First-principles data

Formula  Space group  Case  experimental value  Method  Remark  Result
Zn₂SSe  Pm  neutral vacancy on the Zn sublattice (site 2 of 6), 24-atom cell  -  HSE06 hybrid DFT  doubtful: the run may have ended in a false, metastable or unconverged electronic or spin state  calculated widest DOS gap near the Fermi level EF 2.771 eV; calculated ε(lowest unoccupied) − ε(highest occupied) 0.000 eV
NaAg₂SbBr₆  R3  neutral interstitial Cu atom, 30-atom cell  -  PBEsol+D3(BJ)  doubtful  calculated widest DOS gap near the Fermi level EF 1.199 eV
KSnBr3  Cmcm  neutral Br interstitial, 30-atom cell  -  DFT (PBEsol)  -  calculated widest DOS gap near the Fermi level EF 1.660 eV; calculated ε(lowest unoccupied) − ε(highest occupied) 0.000 eV
rhombohedral bismuth selenide  R-3m  Ir at the Bi position, 1 in 14  undoped Bi2Se3 (tetradymite type, R-3m): band gap = 0.28 eV  rev-vdW-DF2  -  calculated widest DOS gap near the Fermi level EF 0.266 eV; calculated ε(lowest unoccupied) − ε(highest occupied) 0.266 eV
chalcopyrite magnesium germanium phosphide  -  -  MgGeP2 (sphalerite, F-43m): band gap = 2.0 eV  HSE06 hybrid DFT  -  calculated widest DOS gap near the Fermi level EF 2.149 eV; calculated ε(lowest unoccupied) − ε(highest occupied) 2.149 eV
In₂Ga₃N₅  Imm2  Cd at the Ga position (site 2 of 2), 1 in 9  In2Ga3N5 (alloy, P63mc): band gap = 2.05 eV (film, optical transmission)  DSH  doubtful: the run may have ended in a false, metastable or unconverged electronic or spin state  calculated widest DOS gap near the Fermi level EF 0.826 eV; calculated ε(lowest unoccupied) − ε(highest occupied) 0.000 eV; M_tot per cell 0.500 μ_B; maximum atom-resolved spin moment 0.200 μ_B
InGaPSb  P3m1  As at the Sb position, 1 in 9  -  HSE06 hybrid DFT  -  calculated widest DOS gap near the Fermi level EF 0.686 eV; calculated ε(lowest unoccupied) − ε(highest occupied) 0.686 eV
Sr2SiCN4  C2/m  B substituting for Si, 1 in 4  -  HSE06 hybrid DFT  doubtful  calculated widest DOS gap near the Fermi level EF 1.461 eV